Computed values

Task: estimate the LDA result for zinc-blende SiGe [F-43m] (-1.2% isotropic strain within the (110) plane) (remark: without LO-TO splitting).
Answer: top optical phonon 427 cm-1
In the lab, Si0.5Ge0.5 (diamond-type random alloy, Fd-3m) shows a highest zone-centre phonon of 490 cm⁻¹ (film, 300 K, Raman scattering).

Task: estimate the PET-OMat-S (machine-learned potential) result for trigonal NbMo2 [P-3m1] (+3% [1-100]/[0001] shear strain) (remark: without LO-TO splitting).
Answer: top optical phonon 234 cm-1

Task: estimate the PBE+D3(BJ) result for trigonal InGa3Se4 [P3m1] (uniaxially strained by +1.2% along [11-20]) (remark: without LO-TO splitting).
Answer: top optical phonon 295 cm-1

Task: estimate the r2SCAN result for hexagonal YAgO2 [P6_3/mmc] (remark: without LO-TO splitting).
Answer: top optical phonon 650 cm-1

Task: estimate the PBEsol result for tetragonal Pb2ZrTiO6 [P4/mmm] (remark: without LO-TO splitting).
Answer: top optical phonon 741 cm-1

Q: What does GFN1-xTB (tight binding) give for zinc-blende InP [F-43m] (+1% biaxial strain in the (001) plane) (remark: without LO-TO splitting)?
A: The top optical phonon is 329 cm-1.
When unstrained InP (zinc blende, F-43m) is measured, the highest zone-centre phonon is 302 cm⁻¹ (confocal micro-Raman).

Task: estimate the r2SCAN result for wurtzite AlN (+2% isotropic strain within the (0001) plane) (remark: without LO-TO splitting).
Answer: top optical phonon 725 cm-1
When AlN (F-43m) is measured, the highest zone-centre phonon is 646 cm⁻¹ (film, infrared spectroscopic ellipsometry).

Task: estimate the SevenNet-l3i5 (machine-learned potential) result for Cu2AuSn [Fm-3m] (remark: without LO-TO splitting).
Answer: top optical phonon 135 cm-1